Computed values

orthorhombic LaCoIr [Imma], at 20 GPa / r2SCAN / a 5.041 Å / unit cell dimension b 5.304 Å / cell length c 7.053 Å / density 13.74 g cm⁻³ / nearest-neighbor distance averaged over all atoms 2.652 Å / shortest Ir–neighbor distance in the first coordination shell 2.541 Å
rhombohedral Ti7Ni6 [R-3m] / r2SCAN / a 4.836 Å / cell length c 25.92 Å / density 6.520 g cm⁻³ / nearest-neighbor distance averaged over all atoms 2.511 Å
rock salt SnSe [Fm-3m], (111) biaxial strain, ε = +0.75% / PBEsol / a 5.961 Å / density 6.200 g cm⁻³ / nearest-neighbor distance averaged over all atoms 2.981 Å / shortest Se–neighbor distance in the first coordination shell 2.981 Å / longest Se bond length in the first coordination shell 2.981 Å / out-of-plane strain normal to (111) -0.811 %; vs observed: unstrained SnSe (Pnma): density 6.18 g/cm³ (theoretical (fully dense) density); unstrained SnSe (halite, Fm-3m): a = 6.02 Å (298 K)
LaLu2TaO7 [Cmcm], +1.5% biaxial strain in the (001) plane / r2SCAN / a 7.593 Å / unit cell dimension b 10.63 Å / cell length c 7.461 Å / density 8.626 g cm⁻³ / nearest-neighbor distance averaged over all atoms 2.099 Å / shortest Ta–neighbor distance in the first coordination shell 1.991 Å
monoclinic Na3TaF8 [C2/c], (100) biaxial strain, ε = -1% / r2SCAN / a 11.49 Å / unit cell dimension b 5.262 Å / cell length c 10.95 Å / density 4.662 g cm⁻³ / nearest-neighbor distance averaged over all atoms 2.065 Å / shortest F–neighbor distance in the first coordination shell 1.986 Å; vs observed: Na3TaF8 (C2/c): a = 11.52, b = 5.38, c = 11.21 Å (X-ray diffraction, on the paper's own axes)
tetragonal Ti2Fe3Al [P4/mmm] / r2SCAN / a 2.914 Å / cell length c 8.673 Å / density 6.543 g cm⁻³ / nearest-neighbor distance averaged over all atoms 2.506 Å / shortest Al–neighbor distance in the first coordination shell 2.512 Å / longest Al bond length in the first coordination shell 2.914 Å
phenanthrene (C14H10), at 6 GPa / r2SCAN+D3(BJ) / a 7.548 Å / unit cell dimension b 5.458 Å / cell length c 8.761 Å / density 1.645 g cm⁻³ / nearest-neighbor distance averaged over all atoms 1.131 Å / shortest C–neighbor distance in the first coordination shell 1.073 Å; vs observed: C14H10 (P21): a = 8.474, b = 6.172, c = 9.48 Å (299 K, X-ray diffraction, on the paper's own axes)
Zr12AlGaO2 [R-3], +1% biaxial strain in the (0001) plane / r2SCAN / a 8.561 Å / cell length c 15.13 Å / density 6.346 g cm⁻³ / nearest-neighbor distance averaged over all atoms 2.381 Å / shortest O–neighbor distance in the first coordination shell 2.278 Å / longest O bond length in the first coordination shell 2.282 Å
trigonal ordered SnS1.5Se0.5 [P3m1] / r2SCAN+D3(BJ) / a 3.701 Å / cell length c 24.08 Å / density 4.798 g cm⁻³ / nearest-neighbor distance averaged over all atoms 2.597 Å / shortest S–neighbor distance in the first coordination shell 2.580 Å / longest S bond length in the first coordination shell 2.585 Å
tetragonal Ag3In2Sn2 [I4mm], (001) biaxial strain, ε = +1% / PBEsol / a 3.395 Å / cell length c 26.14 Å / density 8.714 g cm⁻³ / nearest-neighbor distance averaged over all atoms 2.970 Å / shortest Ag–neighbor distance in the first coordination shell 2.820 Å / longest Ag bond length in the first coordination shell 3.583 Å
CoZn2Se2O9 [P21/m] / PBE+U / a 7.768 Å / unit cell dimension b 6.914 Å / cell length c 8.319 Å / angle β between the conventional lattice vectors a and c 117.7 °
In2BiS4 [Imma], +1.5% uniaxial strain along [010] / r2SCAN / a 7.896 Å / unit cell dimension b 8.225 Å / cell length c 11.23 Å / density 5.163 g cm⁻³ / nearest-neighbor distance averaged over all atoms 2.642 Å / shortest S–neighbor distance in the first coordination shell 2.581 Å
monoclinic Co3NiAl2 [Cm] / r2SCAN / a 10.56 Å / unit cell dimension b 2.668 Å / cell length c 5.123 Å / density 6.816 g cm⁻³ / nearest-neighbor distance averaged over all atoms 2.472 Å / angle β between the conventional lattice vectors a and c 102.2 °
trigonal RuRh [P-3m1], +1% [11-20] uniaxial strain / r2SCAN / a 2.709 Å / cell length c 17.19 Å / density 12.32 g cm⁻³ / nearest-neighbor distance averaged over all atoms 2.640 Å / shortest Ru–neighbor distance in the first coordination shell 2.619 Å / longest Ru bond length in the first coordination shell 2.735 Å
SiGe [I-4m2] / r2SCAN / a 4.940 Å / cell length c 2.769 Å / density 4.950 g cm⁻³ / nearest-neighbor distance averaged over all atoms 2.565 Å
Hf2Nb3MoN6 [Amm2], -3% biaxial strain in the (001) plane / r2SCAN / a 5.408 Å / unit cell dimension b 2.913 Å / cell length c 15.87 Å / density 10.84 g cm⁻³ / nearest-neighbor distance averaged over all atoms 2.166 Å / shortest Hf–neighbor distance in the first coordination shell 2.195 Å
rhombohedral Sc4AgCu2Zn [R-3m] / r2SCAN / a 4.675 Å / cell length c 22.95 Å / density 5.505 g cm⁻³ / nearest-neighbor distance averaged over all atoms 2.819 Å
orthorhombic Mn3Fe2Ni2 [Imm2], at 10 GPa / PBEsol (remark: doubtful) / a 2.400 Å / unit cell dimension b 3.461 Å / cell length c 16.93 Å / density 9.305 g cm⁻³ / nearest-neighbor distance averaged over all atoms 2.388 Å / shortest Ni–neighbor distance in the first coordination shell 2.379 Å
orthorhombic Al2InAs3 [Cmc21], +1.5% [001] uniaxial strain / HSE06 / a 12.27 Å / unit cell dimension b 7.088 Å / cell length c 6.842 Å / density 4.393 g cm⁻³ / nearest-neighbor distance averaged over all atoms 2.490 Å / shortest In–neighbor distance in the first coordination shell 2.641 Å
gamma-Si3N4 [Fd-3m], (111) biaxial strain, ε = +1.5% / HSE06 / a 7.777 Å / density 3.963 g cm⁻³ / nearest-neighbor distance averaged over all atoms 1.812 Å / shortest Si–neighbor distance in the first coordination shell 1.769 Å / longest Si bond length in the first coordination shell 1.890 Å / out-of-plane strain normal to (111) -0.325 %; vs observed: Si3N4 (spinel-type high-pressure modification, Fd-3m): a = 7.738 Å; unstrained Si3N4 (γ, spinel, Fd-3m): density 4.03 g/cm³
rhombohedral Sr2Cu2Al [R-3m], (0001) biaxial strain, ε = +2.4% / r2SCAN / a 4.370 Å / cell length c 27.81 Å / density 3.566 g cm⁻³ / nearest-neighbor distance averaged over all atoms 2.704 Å / shortest Cu–neighbor distance in the first coordination shell 2.554 Å / longest Cu bond length in the first coordination shell 2.642 Å
orthorhombic V2CrC2 [Cmc21] / r2SCAN / a 2.892 Å / unit cell dimension b 9.269 Å / cell length c 7.052 Å / density 6.252 g cm⁻³ / nearest-neighbor distance averaged over all atoms 1.986 Å
orthorhombic YAlO3, (100) biaxial strain, ε = +3% / r2SCAN / a 5.200 Å / unit cell dimension b 7.597 Å / cell length c 5.336 Å / density 5.164 g cm⁻³ / nearest-neighbor distance averaged over all atoms 1.994 Å / shortest O–neighbor distance in the first coordination shell 1.911 Å; vs observed: YAlO3 (perovskite, Pnma): a = 3.68 Å (pseudocubic one-formula cell, on the paper's own axes); unstrained YAlO3 (perovskite, Pnma): density 5.37 g/cm³ (single crystal)
trigonal Ti2ZrSe5Te [P3m1] / r2SCAN+rVV10 / a 3.675 Å / cell length c 18.66 Å / density 5.399 g cm⁻³ / nearest-neighbor distance averaged over all atoms 2.624 Å / shortest Se–neighbor distance in the first coordination shell 2.535 Å / longest Se bond length in the first coordination shell 2.673 Å
monoclinic C4H2N2O4 [P21/c], at 1.5 GPa / r2SCAN+D3(BJ) / a 4.889 Å / unit cell dimension b 8.499 Å / cell length c 6.264 Å / density 2.166 g cm⁻³ / nearest-neighbor distance averaged over all atoms 1.151 Å / shortest C–neighbor distance in the first coordination shell 1.209 Å; vs observed: C4H2N2O4 (P21/c): a = 5.163 Å (single crystal, 293 K, single-crystal X-ray diffraction, on the paper's own axes)
hexagonal WAu5 [P-62m], (0001) biaxial strain, ε = +1.2% / r2SCAN / a 5.028 Å / cell length c 4.741 Å / density 18.70 g cm⁻³ / nearest-neighbor distance averaged over all atoms 2.827 Å / shortest Au–neighbor distance in the first coordination shell 2.766 Å / longest Au bond length in the first coordination shell 2.974 Å
MgMnIn4Se8 [R3m] / PBEsol (remark: not the ground state) / a 7.983 Å / cell length c 19.30 Å / density 5.473 g cm⁻³ / nearest-neighbor distance averaged over all atoms 2.632 Å
C18H10S2 [P21/c] / r2SCAN+D3(BJ) / a 9.297 Å / unit cell dimension b 5.861 Å / cell length c 13.17 Å / density 1.566 g cm⁻³ / nearest-neighbor distance averaged over all atoms 1.209 Å / angle β between the conventional lattice vectors a and c 120.9 °; vs observed: b = 5.904 Å (single crystal, 120 K, single-crystal X-ray diffraction, on the paper's own axes)
monoclinic Pb3SnS4 [C2/c] / HSE06 / a 14.53 Å / unit cell dimension b 8.387 Å / cell length c 7.261 Å / density 6.917 g cm⁻³ / nearest-neighbor distance averaged over all atoms 2.933 Å / angle β between the conventional lattice vectors a and c 109.5 °
trigonal Ge4Si5C3 [P3m1] / r2SCAN / a 3.534 Å / cell length c 17.64 Å / density 4.066 g cm⁻³ / nearest-neighbor distance averaged over all atoms 2.072 Å / shortest C–neighbor distance in the first coordination shell 1.886 Å / longest C bond length in the first coordination shell 2.137 Å
monoclinic TiSn3S4Te4 [C2] / PBEsol / a 12.86 Å / unit cell dimension b 7.692 Å / cell length c 7.475 Å / density 5.440 g cm⁻³ / nearest-neighbor distance averaged over all atoms 2.610 Å / angle β between the conventional lattice vectors a and c 120.6 °
cubic SiO2 [Ia-3d], (111) biaxial strain, ε = -1.5% / PBEsol / a 13.49 Å / density 1.950 g cm⁻³ / nearest-neighbor distance averaged over all atoms 1.614 Å / shortest O–neighbor distance in the first coordination shell 1.611 Å / longest O bond length in the first coordination shell 1.622 Å / out-of-plane strain normal to (111) 1.158 %; vs observed: unstrained SiO2 (amorphous, silica glass): density 2.21 g/cm³